Cd2S3SeZn2 (space group No. 3)
functional: r²SCAN
a-axis lattice constant: 8.045 Å
b-axis lattice constant: 5.690 Å
c lattice constant: 9.009 Å

AgCa2O6Ru (space group No. 146), Sr-for-Ca substitution (site 1 of 2), 1 of 14 replaced
functional: r²SCAN
a-axis lattice constant: 5.625 Å
c lattice constant: 13.76 Å
average distance from the dopant site to its 6 nearest neighbors: 2.529 Å
change in cell volume per atom: 0.219 %

β-diarsenic tritelluride
functional: r2SCAN+rVV10
a-axis lattice constant: 4.051 Å
c lattice constant: 29.83 Å
experiment: a = 4.047, c = 29.492 Å (300 K, powder diffraction)

half-Heusler NiSbSc, Hf-for-Sc substitution, Hf doping level: 25%
functional: r²SCAN
a-axis lattice constant: 6.078 Å
average distance from the dopant site to its 4 nearest neighbors: 2.589 Å
change in cell volume per atom: -0.293 %

AgCuHgSe4Si (space group No. 82), Zn-for-Hg substitution, 1 of 4 replaced
functional: r²SCAN
a-axis lattice constant: 5.793 Å
c lattice constant: 11.31 Å
average distance from the dopant site to its 4 nearest neighbors: 2.549 Å
change in cell volume per atom: -1.494 %

Ca6Mg2O (space group Fm-3m)
functional: r²SCAN
a-axis lattice constant: 10.24 Å

AuCu4La2Sn3 (space group No. 21), Fe-for-Cu substitution (site 1 of 3), 1 of 12 replaced
functional: r²SCAN
a-axis lattice constant: 6.338 Å
b-axis lattice constant: 6.381 Å
c lattice constant: 10.38 Å
average distance from the dopant site to its 4 nearest neighbors: 2.605 Å
change in cell volume per atom: 0.319 %

Rh3NiAl6 (space group P3m1)
functional: r²SCAN
a-axis lattice constant: 4.119 Å
c lattice constant: 10.14 Å
ρ_calc: 5.902 g/cm3
mean nearest-neighbour (NN) spacing: 2.488 Å
minimum nearest-neighbour distance: 2.458 Å

Al3Pt2Ru2Ti (space group No. 99)
functional: r²SCAN
a-axis lattice constant: 3.096 Å
c lattice constant: 11.77 Å
ρ_calc: 10.62 g/cm3
mean nearest-neighbour (NN) spacing: 2.593 Å
minimum nearest-neighbour distance: 2.570 Å

MgMoN2 (space group No. 194), Bi-for-Mg substitution, 1 of 8 replaced
functional: r²SCAN
a-axis lattice constant: 2.955 Å
c lattice constant: 10.69 Å
average distance from the dopant site to its 6 nearest neighbors: 2.313 Å
change in cell volume per atom: 4.816 %

TaNb9C5 (space group P3m1)
functional: r²SCAN
a-axis lattice constant: 3.131 Å
c lattice constant: 24.90 Å

Cd5MgS6 (space group No. 146), Cu-for-Cd substitution (site 3 of 3), 1 of 20 replaced
functional: HSE06
a-axis lattice constant: 7.161 Å
c lattice constant: 20.03 Å
average distance from the dopant site to its 4 nearest neighbors: 2.358 Å
change in cell volume per atom: -1.196 %

AgNCO (space group P21/m), Sb substituting for Ag, 1 in 8
functional: r2SCAN+D3(BJ)
a-axis lattice constant: 3.252 Å
b-axis lattice constant: 6.255 Å
c lattice constant: 5.869 Å
average distance from the dopant site to its 2 nearest neighbors: 2.365 Å
change in cell volume per atom: 4.957 %

kotulskite (PdTe) (space group P63/mmc), Br substituting for Te, 1 in 24
functional: r²SCAN
a-axis lattice constant: 4.177 Å
c lattice constant: 5.749 Å
average distance from the dopant site to its 6 nearest neighbors: 2.885 Å
change in cell volume per atom: -0.050 %

MgMn6Sn6 (space group No. 191), Si-for-Sn substitution (site 1 of 3), Si doping level: 16.7%
functional: PBEsol
a-axis lattice constant: 5.310 Å
c lattice constant: 8.547 Å
average distance from the dopant site to its 6 nearest neighbors: 2.514 Å
change in cell volume per atom: -4.682 %

SrY2S3 (space group P-3m1)
functional: r²SCAN
a-axis lattice constant: 4.005 Å
c lattice constant: 9.890 Å
ρ_calc: 4.372 g/cm3
mean nearest-neighbour (NN) spacing: 2.809 Å
minimum nearest-neighbour distance: 2.751 Å